Computed values

[PET-OMAD-S (machine-learned potential)] orthorhombic TiWO₅ (#26), -2% biaxial strain in the (001) plane: energy relative to the unstrained cell = 1.901 meV/atom, mean in-plane stress, positive in tension = -0.982 GPa
[GGA-PBE] cubic Mg₃Sb₂ (#224): formation energy = -0.26 eV per atom [experiment: Mg3Sb2 (α, P-3m1): formation enthalpy -71.74 kcal/mol (298 K)]
[PET-OMat-S+D3(BJ) (machine-learned potential)] orthorhombic ordered Cd₀.₈Hg₀.₂Se₀.₄Te₀.₆ (#44), -0.5% biaxial strain in the (100) plane: volume = 32.1 Å³ per atom
[vdW-DF-C09] GeSc2Se4, sheet, -0.75% biaxial strain in its plane: theoretical smallest direct gap = 0.761 eV
[GGA-PBE] triclinic Ge₂HfSiN₄O₂ (#1), +2% uniaxial strain along [010]: hole mass (harmonic mean over directions) = 3.147 m_e, energy relative to the unstrained cell = 2.243 meV/atom, uniaxial stress, positive in tension = 2.486 GPa
[r2SCAN+D3(BJ)] tetragonal SiO₂ (#82), +1.5% biaxial strain in the (110) plane: theoretical band gap = 6.18 eV [experiment: unstrained SiO2 (amorphous, fused silica): band gap 9.0 eV (298 K)]
[MACE-MPA-0 (machine-learned potential)] cubic Mg₃Ni₃As₄ (#215): volume = 18.8 Å³ per atom
[HSE06+D3(BJ)-ATM] wurtzite ZnO (#186), on the lattice of MgO: theoretical band gap = 2.58 eV [experiment: unstrained ZnO (P63mc): band gap 3.37 eV (powder, 10 K, photoluminescence)]
[GGA-PBEsol] orthorhombic HfTiN (#65), -1.5% biaxial strain in the (001) plane: volume = 13.2 Å³ per atom
[SevenNet-l3i5 (machine-learned potential)] tetragonal Pb₂RuSnO₆ (#123): lowest optical phonon at the zone centre (negative if imaginary) = -98.85 cm⁻¹
[GGA-PBEsol] hexagonal ZrNi₆Ge₃Si₃ (#187): formation energy = -0.53 eV per atom
[GGA-PBEsol] hexagonal Ru₂CoNi (#187): density of states within about 0.2 eV of the Fermi level = 1.085 states/eV per atom, spin polarisation near the Fermi level = 6.10 %, largest spin moment on one atom = 0.916 μB, Drude plasma energy (mean over directions) = 6.334 eV, Drude plasma energy (in the basal plane) = 7.059 eV, Drude plasma energy (along c) = 4.550 eV